compound  symmetry  case  theory  remark  result  measured
La2Pt4InCd3  No. 115  -  TASK  -  reflectivity at 589 nm 59.55 %; refractive index n (λ = 589 nm) 1.804; extinction coefficient k at 589 nm 3.159; refractive index n (λ = 193 nm) 1.063; extinction coefficient k at 193 nm 1.609  -
CoPd4Zn  P4/mmm  -  PET-OMat-S (machine-learned potential)  -  formation energy per atom -0.21 eV atom⁻¹  -
SrPbTe2  No. 123  same cell size and shape as CaPbTe2  DFT-PBEsol  -  mean nearest-neighbour distance 3.189 Å; average distance from the Sr site to its 6 nearest neighbors 3.194 Å  -
ordered Cs1.5Na1.5Sb  No. 156  -  MACE-MPA-0 (machine-learned potential)  -  bulk elastic modulus 10 GPa  -
wurtzite ZnTe  No. 186  -  rMGGAC  -  calculated energy band gap 2.55 eV  ZnTe (P63mc): band gap = 2.3 eV (nanostructure, micro-photoluminescence of single nanowires at room temperature)
CI5NS2  No. 2  -  HSE06+D3  doubtful: two programs disagree under rev-vdW-DF2  lattice parameter a 8.580 Å; unit-cell parameter b 8.876 Å  -
SrMg2Hg2  No. 139  -  DFT-HSE06  -  volume per atom 26.9 Å^3/atom  -
LaYScAlO6  No. 146  biaxial ε_∥ = -0.8%, (0001) plane  DFT-PBEsol  -  ε_⊥ (normal to the (0001) plane) 0.602 %  -